When a (100) slab of Pd3Se2 (Cmcm) (3.6 Å film) is calculated with HISS (remark: doubtful: it includes the strain energy of another functional's geometry), the surface energy is 0.10 J/m2.
We ran DFT-PBEsol on zinc-blende MgSe and found that its electron effective mass is 0.18 m_e.
When substitutional In on the Al site in Ga3AlSb4 (C2221) (1 in 4) is calculated with PET-MAD-S 1.6 (machine-learned potential), the substitution energy is 0.13 eV.
We ran DFT (LDA) on the (11-20) surface of KYO2 (P63/mmc) (6.9 Å film) and found that its calculated smallest direct gap is 2.157 eV.
When Sb substituting for Sn (10-fold site) in Au7In6Sn2 (R3) (1 in 4) is calculated with DFT-HSE06, the density of states within about 0.4 eV of the Fermi level is 0.305 states/eV per atom.
We ran MACE-MPA-0 (machine-learned potential) on HfZr7Pt2Cu2 (Cm) and found that its volume is 19.7 Å³/atom.
We ran M06-HF on MgCd5STe5 (P3m1) and found that its calculated widest gap near the Fermi level is 6.334 eV and its calculated gap between filled and empty levels is 6.334 eV.
We ran DFT-r2SCAN on a neutral N-on-C antisite in Ti5Al2CN2 (R-3m) (40-atom cell) and found that its density of states within about 0.4 eV of the Fermi level is 0.428 states/eV per atom.
When substitutional Sc on the Ca site in Ca2Ti3O8 (C2/m) (1 in 8) is calculated with r²SCAN0, the calculated gap between filled and empty levels is 0.000 eV.
We ran DFT-r2SCAN on CsRbAu2S4 (P4/m) and found that its elastic Debye temperature is 172.2 K.
When Pt5Se6Te4 (P-1) is calculated with rVV10, the density of states within about 0.4 eV of the Fermi level is 0.355 states/eV per atom.
We ran mBEEF on chalcopyrite CdSiAs2 (I-42d) and found that its volume is 23.9 Å³/atom.
We ran optPBE-vdW on a (110) slab of ZrTiPd (I4mm) (11.2 Å film) and found that its work function is 4.02 eV.
In experiments on YCr6Ge6 (P6/mmm), the band gap is 0 eV (a metal, no gap). We ran DFT-HSE06 on YCr6Ge6 (P6/mmm) and found that its calculated band gap is 0.00 eV.
We ran DFT-PBEsol on a (100) slab of Ir8Ni (I4/mmm) (8.1 Å film) and found that its density of states within about 0.2 eV of the Fermi level is 1.284 states/eV per atom.
We ran SCAN on SbPS4 (C2221) (remark: doubtful: it includes the strain energy of another functional's geometry) and found that its formation energy is -0.25 eV/atom.
We ran DFT-r2SCAN on Br substituting for Se in Cu2CdSnS2Se2 (C2) (1 in 8) and found that its substitution energy is 0.43 eV.
When Cu substituting for Zn (8-fold site) in Sr2Ag4Zn3In (C222) (1 in 9) is calculated with DFT-PBEsol, the density of states within about 0.4 eV of the Fermi level is 0.470 states/eV per atom.
When GaAl4N2As3 (R3m) is calculated with DFT-PBEsol, the calculated band gap is 0.00 eV.
When substitutional P on the S site (site 3 of 3) in Ag2GaS3 (Cc) (1 in 24) is calculated with DFT-HSE06, the density of states within about 0.4 eV of the Fermi level is 0.430 states/eV per atom.
We ran DFT-HSE06 on a (11-20) slab of Ti4CuGaN2 (P-6m2) (4.4 Å film) and found that its calculated band gap is 0.00 eV.
We ran r²SCAN+SOC on a neutral Ge vacancy in MgSc2Ge2 (P4/mbm) (30-atom cell, from the pure elements) (remark: doubtful: it includes the strain energy of another functional's geometry) and found that its formation energy is 2.33 eV.
When Be3ZnCd2Se3Te3 (P31m) is calculated with DFT (LDA), the hole mass (harmonic mean over directions) is 0.303 m_e.
We ran DFT (LDA) on Ta substituting for Zr in ZrMoS2Te2 (Cm) (25% Ta) and found that its density of states within about 0.4 eV of the Fermi level is 0.642 states/eV per atom.
When substitutional Cu on the Pt site in La2PtAuZn4 (Amm2) (1 in 4) is calculated with MS-PBEl, the density of states within about 0.4 eV of the Fermi level is 0.555 states/eV per atom.
We ran DFT-HSE06 on a (10-11) slab of Ag5Cu4 (P-3m1) (9.5 Å film) (remark: doubtful: it includes the strain energy of another functional's geometry) and found that its surface energy is 0.92 J/m2.
When Y3ScAg2 (P4/mmm) is calculated with mBEEF (remark: doubtful: it includes the strain energy of another functional's geometry), the formation energy is -0.26 eV/atom.
We ran DFT-r2SCAN on a sheet of ZrSSe (remark: doubtful) and found that its ionization potential is 6.02 eV.
When a (100) slab of V3C (Pnma) (8.2 Å film) is calculated with DFT (LDA) (remark: doubtful: it includes the strain energy of another functional's geometry), the surface energy is 3.89 J/m2.
When substitutional Rb on the Sr site (6-fold site) in Sr2MoO5 (C2/m) (1 in 8) is calculated with DFT-HSE06, the lattice constant a is 12.73 Å, the lattice constant b is 6.422 Å, the lattice constant c is 7.179 Å, the mean distance from the doped site to its 6 nearest neighbours is 2.855 Å and the change in volume per atom is 3.084 %.
When a (100) slab of Pb4SnSe5 (C2/m) (18.6 Å film) is calculated with DFT-r2SCAN, the ionization potential is 4.43 eV.
We ran LAK on substitutional W on the Ti site (8-fold site) in Ti5Si3 (P63/mcm) (1 in 20) and found that its density of states within about 0.4 eV of the Fermi level is 0.632 states/eV per atom.